| compound | space group | system | theory | volume [Å³/atom] | measured |
|---|---|---|---|---|---|
| B2 AgMg | - | - | optB88-vdW | 18 | volume = 16.85 Å³/atom (diffraction) |
| zinc-blende cadmium selenide | - | biaxial ε_∥ = +1.6%, (111) plane | LDA | 28 | unstrained CdSe (P63mc): volume = 28.05 Å³/atom (diffraction) |
| rhombohedral ClO3Rb | #160 | - | WC | 17 | volume = 17.51 Å³/atom (diffraction) |
| trigonal Al2Ge2La | #164 | - | PBE | 23 | volume = 22.43 Å³/atom (diffraction) |
| B3 beryllium telluride | - | biaxial ε_∥ = +0.75%, (001) plane | PET-OMAD-S (machine-learned potential) | 22 | - |
| lithium fluoride | - | biaxial ε_∥ = -0.5%, (111) plane | SCAN | 8 | unstrained LiF (Fm-3m): volume = 8.17 Å³/atom (diffraction) |
| trigonal C3Ta2Zr | #164 | - | r2SCAN | 12 | - |
| tetragonal GaIn2P3 | #119 | - | PET-MAD-S 1.6 (machine-learned potential) | 24 | - |
| cubic PtZn | #221 | - | PBEsol | 14 | PtZn (P4/mmm): volume = 14.40 Å³/atom (diffraction) |
| tetragonal HfS4Si | #141 | - | r2SCAN | 21 | - |
| trigonal AlBNP | #156 | uniaxial strain ε = +1% along [11-20] | PBE | 12 | - |
| Sr | Fm-3m | - | WC | 47 | volume = 56.32 Å³/atom (diffraction) |
| germanium | - | P = 2 GPa | r2SCAN | 22 | Ge (Fd-3m) at ambient pressure: volume = 22.63 Å³/atom (298 K, diffraction) |
| CuAu-ordered Ga0.5Al0.5N | #115 | - | LDA | 11 | - |
| sodium chloride | - | P = 2 GPa | PBE | 22 | NaCl (Fm-3m) at ambient pressure: volume = 22.19 Å³/atom (diffraction) |
| half-Heusler hafnium nickel tin | - | biaxial ε_∥ = +1.2%, (001) plane | PBEsol | 19 | unstrained HfNiSn (F-43m): volume = 18.76 Å³/atom (diffraction) |
| β-cristobalite SiO2 | I-42d | +2.25% biaxial strain in the (001) plane | PBEsol | 16 | unstrained SiO2 (P3221): volume = 12.56 Å³/atom (diffraction) |
| LaSi2 | I4/mmm | - | PBEsol | 24 | - |
| rhombohedral AsBGaSb | #160 | biaxial ε_∥ = +0.8%, (0001) plane | r2SCAN | 21 | - |
| CsCl-type CaPd | #221 | - | PET-MAD-S 1.6 (machine-learned potential) | 21 | - |
| trigonal As2HgO6 | #162 | - | PET-OMAD-S (machine-learned potential) | 12 | volume = 11.28 Å³/atom (293 K, diffraction) |
| ScInAlN3 | P3m1 | - | PET-OMat-S (machine-learned potential) | 11 | - |
| tetragonal BiLa2 | #139 | - | PBEsol | 33 | - |
| cuprite (copper(I) oxide) | - | - | r2SCAN | 13 | volume = 12.97 Å³/atom (diffraction) |